Calculated properties

Pb5As [R32, No. 155] by DFT-PBE => DOS within ~0.2 eV of E_F 0.557 states/eV per atom
Li2ScTaS4 [P2/m, No. 10], ε_[010] = +3%, uniaxial by DFT-PBE => DOS within ~0.2 eV of E_F 0.373 states/eV per atom, strain energy per atom 5.805 meV atom⁻¹, longitudinal stress in uniaxial tension (+) or compression (−) 3.619 GPa
NiAl7 [P-6m2, No. 187], +2.25% equibiaxial strain in (0001) by DFT-PBEsol => DOS within ~0.2 eV of E_F 0.386 states/eV per atom, strain energy per atom 7.736 meV atom⁻¹, direction-averaged in-plane stress σ_ip (positive for tension) 3.520 GPa
TiTaGe2 [Cmmm], at 5 GPa by DFT (LDA) => DOS within ~0.2 eV of E_F 0.544 states/eV per atom
HfTi2NbN4 [P2/m], at 8 GPa by DFT-PBEsol => DOS within ~0.2 eV of E_F 0.398 states/eV per atom
SnCdSe2 [P4/mmm, No. 123], ε_[001] = +1.2%, uniaxial by DFT-PBEsol => DOS within ~0.2 eV of E_F 0.209 states/eV per atom
Li2Cl3 [R-3c, No. 167] by AM05 => DOS within ~0.2 eV of E_F 1.024 states/eV per atom
TaVO4 [Cmmm], on the lattice of TaNbO4 by DFT-PBE => DOS within ~0.2 eV of E_F 0.442 states/eV per atom, spin polarisation in the vicinity of the Fermi level 80.96 %, maximum spin magnetic moment on a single atom 1.653 μ_B
CuO2 [Cmcm] by DFT-PBE => DOS within ~0.2 eV of E_F 0.728 states/eV per atom
Ti2V2Mn2FeCo [P4mm], -2% uniaxial strain along [001] by DFT-PBEsol => DOS within ~0.2 eV of E_F 0.646 states/eV per atom, spin polarisation in the vicinity of the Fermi level 22.01 %, maximum spin magnetic moment on a single atom 0.472 μ_B, strain energy per atom 5.255 meV atom⁻¹, longitudinal stress in uniaxial tension (+) or compression (−) -6.985 GPa
Au2AgSn [P-6m2, No. 187], +1.6% equibiaxial strain in (0001), other strain components zero by r2SCAN+rVV10 => DOS within ~0.2 eV of E_F 0.510 states/eV per atom, Fermi velocity averaged over the Fermi surface 7.581 10⁵ m/s
GaBi [R-3m, No. 166] by DFT-PBEsol => DOS within ~0.2 eV of E_F 0.540 states/eV per atom
YRu3SnSi [P-6m2, No. 187], +2.4% equibiaxial strain in (0001) by RPBE => DOS within ~0.2 eV of E_F 1.000 states/eV per atom, spin polarisation in the vicinity of the Fermi level -21.19 %, maximum spin magnetic moment on a single atom 0.231 μ_B
Hg3NF3 [Pm-3m, No. 221] by DFT (LDA) => DOS within ~0.2 eV of E_F 0.112 states/eV per atom, G_Hill 19.23 GPa, Hill-averaged Young's modulus 54.60 GPa, single-crystal elastic constant C11 166.0 GPa, single-crystal elastic constant C12 87.27 GPa, single-crystal elastic constant C44 11.36 GPa
FeI2, isolated sheet, in-plane ε_xx = ε_yy = +1.2% by RPBE => DOS within ~0.2 eV of E_F 1.438 states/eV per atom, spin polarisation in the vicinity of the Fermi level -100 %, maximum spin magnetic moment on a single atom 3.321 μ_B
AlB2-type YB2, ε_[1-100] = -1.5%, uniaxial by optB88-vdW => DOS within ~0.2 eV of E_F 0.321 states/eV per atom, Fermi velocity averaged over the Fermi surface 6.032 10⁵ m/s
MnCoNi2 [Pmmm, No. 47] by DFT-r2SCAN => DOS within ~0.2 eV of E_F 0.537 states/eV per atom, Fermi velocity averaged over the Fermi surface 4.217 10⁵ m/s, spin polarisation in the vicinity of the Fermi level -44.56 %, maximum spin magnetic moment on a single atom 3.619 μ_B
HfTiN2 [P4/mmm, No. 123], -0.5% equibiaxial strain in (100) by DFT-PBEsol => DOS within ~0.2 eV of E_F 0.387 states/eV per atom, Fermi velocity averaged over the Fermi surface 7.763 10⁵ m/s, strain energy per atom 1.016 meV atom⁻¹, direction-averaged in-plane stress σ_ip (positive for tension) -3.067 GPa
NbWS3Te [P3m1, No. 156], -3% equibiaxial strain in (0001) by r2SCAN+rVV10 => DOS within ~0.2 eV of E_F 0.271 states/eV per atom
antiperovskite ZnCNi3, +3% equibiaxial strain in (001), other strain components zero by DFT (LDA) => DOS within ~0.2 eV of E_F 0.825 states/eV per atom, strain energy per atom 30.00 meV atom⁻¹, direction-averaged in-plane stress σ_ip (positive for tension) 14.72 GPa
alpha-MoSi2 [I4/mmm, No. 139], +1.5% equibiaxial strain in (110) by PBEsol+SOC => DOS within ~0.2 eV of E_F 0.098 states/eV per atom
NaSb2 [Fd-3m] by MS2 (remark: doubtful) => DOS within ~0.2 eV of E_F 0.340 states/eV per atom
BaAg2Ga [R-3m, No. 166] by PBE+D4 => DOS within ~0.2 eV of E_F 0.558 states/eV per atom
TiB2 [P6/mmm], on the lattice of HfB2 by DFT-PBEsol => DOS within ~0.2 eV of E_F 0.152 states/eV per atom, Fermi velocity averaged over the Fermi surface 4.308 10⁵ m/s, Drude plasma energy ħω_p averaged over directions 3.379 eV, intraband plasma frequency ω_p (E ∥ ab) 3.424 eV, c-axis Drude plasma frequency 3.288 eV, orientationally averaged ρλ figure of merit 24.71 10⁻¹⁶ Ω m²
PtNiGe2 [Pmn21], -1% biaxial strain in the (001) plane by DFT-r2SCAN => DOS within ~0.2 eV of E_F 0.341 states/eV per atom, strain energy per atom 2.248 meV atom⁻¹, direction-averaged in-plane stress σ_ip (positive for tension) -2.223 GPa
La2AlInGeSi [Imm2, No. 44], ε_[100] = +1.5%, uniaxial by DFT (LDA) => DOS within ~0.2 eV of E_F 0.225 states/eV per atom
SnGe [Fm-3m, No. 225] by DFT-PBEsol => DOS within ~0.2 eV of E_F 0.529 states/eV per atom
NbC [P63/mmc, No. 194], using the NbN cell parameters by DFT-PBE => DOS within ~0.2 eV of E_F 0.546 states/eV per atom, Fermi velocity averaged over the Fermi surface 4.294 10⁵ m/s, G_Hill 135.5 GPa, Hill-averaged Young's modulus 360.5 GPa, single-crystal elastic constant C11 621.4 GPa, single-crystal elastic constant C12 238.6 GPa [lab value: unstrained NbC (Fm-3m): shear modulus = 167 GPa (average shear modulus), Young's modulus = 429 GPa (polycrystal, 300 K, nanoindentation)]
NbSiC2 [P63mc] by DFT-r2SCAN => DOS within ~0.2 eV of E_F 0.388 states/eV per atom
Ti2Ta2NbRu5 [P4/mmm, No. 123] by DFT-PBE => DOS within ~0.2 eV of E_F 0.621 states/eV per atom
MoMnB2 [I41md, No. 109] by WC => DOS within ~0.2 eV of E_F 0.472 states/eV per atom, spin polarisation in the vicinity of the Fermi level 0.84 %, maximum spin magnetic moment on a single atom 1.838 μ_B
CoPdSi2 [P4mm, No. 99] by DFT-PBEsol (remark: doubtful) => DOS within ~0.2 eV of E_F 0.477 states/eV per atom